DFT results

As measured, MgNi2 (P63/mmc) has a volume of 13.29 Å³/atom (diffraction). Calculations on MgNi2 (Pnma) with GGA-PBEsol yield a mean atomic volume of 12.3 Å³ per atom.
With GGA-PBEsol, we obtain for IrCoGa2 (P4/mmm) a mean atomic volume of 12.6 Å³ per atom.
With r²SCAN, we obtain for Cu5S (C2/m) a mean atomic volume of 12.3 Å³ per atom.
With r²SCAN, we obtain for Sc6ZnHgN2 (R32) a mean atomic volume of 17.2 Å³ per atom.
Calculations on CrFeH (Pmma) with r²SCAN yield a mean atomic volume of 7.7 Å³ per atom.
As measured, Al (Fm-3m) has a volume of 16.41 Å³/atom (diffraction). With DFT-LDA, we obtain for Al (Fm-3m) a mean atomic volume of 15.7 Å³ per atom.
In experiments on Cr3C2 (Pnma), the volume is 9.02 Å³/atom (diffraction). Calculations on Cr3C2 (P4/mbm) with r²SCAN yield a mean atomic volume of 8.4 Å³ per atom.
With PET-OMat-S (machine-learned potential), we obtain for WNi3 (P63/mmc) (+1.2% biaxial strain in the (11-20) plane) a mean atomic volume of 12.1 Å³ per atom.
Calculations on SrCu2S2 (I4/mmm) with GGA-PBEsol yield a mean atomic volume of 17.2 Å³ per atom.
With GFN1-xTB (tight binding), we obtain for B2PAs (P3m1) (+2.4% biaxial strain in the (0001) plane) a mean atomic volume of 13.1 Å³ per atom.
With r²SCAN, we obtain for PdNiIn2Bi (P3m1) (+2.25% biaxial strain in the (10-10) plane) a mean atomic volume of 21.0 Å³ per atom.
Experimentally, C9H8BrNO2 (P-1) at ambient pressure has a volume of 11.08 Å³/atom (296 K, diffraction). With rVV10, we obtain for C9H8BrNO2 (P-1) (at 2 GPa) a mean atomic volume of 9.2 Å³ per atom.